Computed values

At the MS2 level, a sheet of SnPtS4 [C2/m] (1 layer) shows a calculated smallest direct gap of 2.114 eV.
According to HSE06, Sr2HfSnO6 [I4/m] has a calculated smallest direct gap of 5.581 eV.
At the PBE0@PBE level, the (100) surface of α-cristobalite SiO2 [P41212] (12.7 Å film) shows a calculated smallest direct gap of 5.038 eV. Experimentally, bulk SiO2 (P42/mnm) has an optical gap of 8.75 eV (single crystal, 290 K, optical absorption threshold).
According to HSE06, trigonal Pb₃S₂Se [P3̄m1, #164] has a calculated smallest direct gap of 0.705 eV.
According to HSE06@PBE, 4H-CSi has a calculated smallest direct gap of 4.405 eV. Experiment gives CSi (3C, F-43m) a smallest direct gap of 5.8 eV (X5v-X1c critical point transition, assigned with band calculation, reflectivity).
At the PBEsol+D3(BJ) level, a 2D form of rhombohedral InTe [R3m, #160] (2-layer slab) shows a calculated smallest direct gap of 0.986 eV. Experiment gives InTe (P63/mmc) a band gap of 1.8 eV (film, 2 layers, scanning tunnelling spectroscopy).
At the HSE06@PBE level, 2H-SnS2 [P-3m1] shows a calculated smallest direct gap of 2.728 eV. Measurements on it find a smallest direct gap of 2.88 eV (CdI2 type (C6), direct transition, optical absorption).
According to PBE, the (010) surface of hydrophilite (CaCl₂) (d_slab = 16.2 Å) has a calculated smallest direct gap of 5.343 eV. In experiments on bulk CaCl2 (Pnnm), the band gap is 10.5 eV (single crystal, XPS and quantum yield).
According to HSEsol, a (001)-oriented rock-salt SSr surface [Fm3̄m, #225] (d_slab = 11.8 Å) has a calculated smallest direct gap of 3.282 eV. Experimentally, bulk SSr (NaCl type, Fm-3m) has a smallest direct gap of 4.83 eV (single crystal, 2 K, direct gap at X point).
According to HSE06, the (100) surface of Li4AgCl5 [I4/mmm] (3.7 Å film) has a calculated smallest direct gap of 4.786 eV.
At the HSE06 level, a (001)-oriented rutile O₂Ti surface [P4₂/mnm, #136] (d_slab = 7.3 Å) shows a calculated smallest direct gap of 3.285 eV. Experimentally, bulk O2Ti (rutile, P42/mnm) has a smallest direct gap of 3.2 eV.
At the PBEsol0 level, a (010)-oriented orthorhombic In₂N₅Sc₂Y surface [Imm2, #44] (d_slab = 9.2 Å) shows a calculated smallest direct gap of 2.657 eV.